First-principles data

Cl₂F₄MoRb₂ (C2/m, monoclinic) / HSE / calculated electronic band gap: 2.61 eV
HNbSe₂ (R3m, rhombohedral) / HSE / calculated electronic band gap: 1.96 eV
Ca₂S₃Sn (P-3m1, trigonal) / r²SCAN / calculated electronic band gap: 1.98 eV
Br₆Na₂Pa (P4₂/mnm, tetragonal) / HSE / calculated electronic band gap: 3.38 eV
Ti3Rh4As4 (Pm) / HSE / calculated electronic band gap: 0.00 eV
ordered Sr₀.₂₅Ca₀.₇₅Ge₀.₂₅Si₀.₇₅ (Pmm2, orthorhombic) / HSE / calculated electronic band gap: 0.00 eV
AlBr₇Zr (Pc, monoclinic) / HSE / calculated electronic band gap: 4.22 eV
B₂Ga₂K₂O₇ (P321, trigonal) / HSE / calculated electronic band gap: 5.71 eV
C₁₆H₁₄I₂N₂ (P2₁/c, monoclinic) / HSE / calculated electronic band gap: 3.89 eV
Nb₂Se₈Te (I422, tetragonal) / HSE / calculated electronic band gap: 0.00 eV
Cl₆HgPuSn (P312, trigonal) / HSE / calculated electronic band gap: 0.85 eV
HfNaO₆SbSr (F-43m, cubic) / HSE / calculated electronic band gap: 5.46 eV
Y6C3OS2 (C2/m) / HSE / calculated electronic band gap: 0.33 eV
BiGeO₅Yb (Pbca, orthorhombic) / HSE / calculated electronic band gap: 4.41 eV
Hg2Sn3S8 (C2/m) / HSE / calculated electronic band gap: 1.50 eV
CdInLiO₃ (P2₁/m, monoclinic) / HSE / calculated electronic band gap: 2.52 eV
C₁₇H₁₃NO (P-1, triclinic) / HSE / calculated electronic band gap: 2.92 eV
Bi₄Ca₃ (Cmcm, orthorhombic) / HSE / calculated electronic band gap: 0.00 eV
CrFeGa₂Rh₄ (P4/mmm, tetragonal) / r²SCAN / calculated electronic band gap: 0.00 eV
LiF (Fm-3m) / HSE / calculated electronic band gap: 11.67 eV; vs observed: band gap = 13.7 eV (rock salt, mostly low-temperature values)
AlSiTe (R-3m) / HSE / calculated electronic band gap: 1.49 eV
Cd₄F₁₀Li (C2/m, monoclinic) / HSE / calculated electronic band gap: 3.45 eV
α-O₃W (P4/nmm, tetragonal) / GW (G0W0 from r2SCAN) / calculated electronic band gap: 1.72 eV; vs observed: O3W (phase not stated): band gap = 2.8 eV (indirect, approximate)
AlInY (P-6m2, hexagonal) / r²SCAN / calculated electronic band gap: 0.00 eV
La3Pd2Ag3 (Cmcm) / r²SCAN / calculated electronic band gap: 0.00 eV
C₁₀H₁₂MnN₆O₂Se₂ (P2₁/c, monoclinic) / HSE / calculated electronic band gap: 3.33 eV
La₂O₆TiZn (R-3, rhombohedral) / r²SCAN / calculated electronic band gap: 3.45 eV; vs observed: La2O6TiZn (P21/c): band gap = 3.9 eV (powder, diffuse reflectance)
CeIn₅Rh (P4/mmm, tetragonal) / r²SCAN / calculated electronic band gap: 0.00 eV; vs observed: band gap = 0 eV (a metal, no gap)
MgSiSr (P4/nmm, tetragonal) / r²SCAN / calculated electronic band gap: 0.00 eV
SeTe₂ (R3m, rhombohedral) / GW (G0W0 from r2SCAN) / calculated electronic band gap: 0.74 eV
CaCr₃O₁₃P₃ (P2₁/m, monoclinic) / HSE / calculated electronic band gap: 2.97 eV
Fe₂LaNSi (Cmcm, orthorhombic) / HSE / calculated electronic band gap: 0.00 eV